First-principles data

τ-boride Zr2Co21B6; PBE; lattice constant a: 10.56 Å; vs experiment: a = 10.597 Å (diffraction)
Ho2Co2Ag [P4/mbm]; PBE; volume: 19 Å³/atom
tetragonal lithium indium oxide; TPSS; mean electron mass: 0.28 m_e
Li4Cl3Br [Cmmm]; GW (G0W0 from PBE); calculated smallest direct gap: 7.874 eV
Al3GaSb4 [P-43m]; GLLB-SC; calculated band gap: 0.8 eV
monoclinic HfO2 [P21/c], +0.8% uniaxial strain along [010]; HSE06+D3(BJ); calculated band gap: 5.6 eV; vs experiment: unstrained HfO2 (monoclinic, P21/c): band gap = 5.8 eV
Ti4B3C [Pm], +2.4% biaxial strain in the (001) plane; PBE; lattice constant a: 4.646 Å; lattice constant b: 3.056 Å; lattice constant c: 5.997 Å; density: 4.601 g/cm³; mean distance to the nearest neighbour: 2.064 Å; shortest distance from B to its first shell of neighbours: 1.786 Å
NaLiTaNbO6 [R3]; SevenNet-0 (machine-learned potential); bulk modulus: 97 GPa
dicobalt germanide (Co2Ge) [Pnma], +1% isotropic strain within the (010) plane; PET-OMat-S (machine-learned potential); volume: 12 Å³/atom
cadmium selenide (CdSe) [P63mc]; PBEsol; calculated smallest direct gap: 0.483 eV; vs experiment: CdSe (α, P63mc): band gap = 1.74 eV (298 K)
WIr [Pm-3m]; LAK; calculated band gap: 0.0 eV
Fe2Co3PdNi2 [Pmm2], [001]–[010] shear strain: +2.4%; MACE-MPA-0 (machine-learned potential); energy relative to the unstrained cell: 2.479 meV/atom; shear stress: 2.777 GPa
ScGaO3 [Pnma]; PBE; energy relative to the R3c structure: 15.12 meV/atom
CoCuAl [P3m1]; PET-OMat-S (machine-learned potential); volume: 12 Å³/atom
Mo3C2P [R32], +1% isotropic strain within the (0001) plane; PBE; strain normal to the (0001) plane: -0.573 %
In2HfNbSi2 [P-3m1]; PW91; density of states within about 0.2 eV of the Fermi level: 0.397 states/eV per atom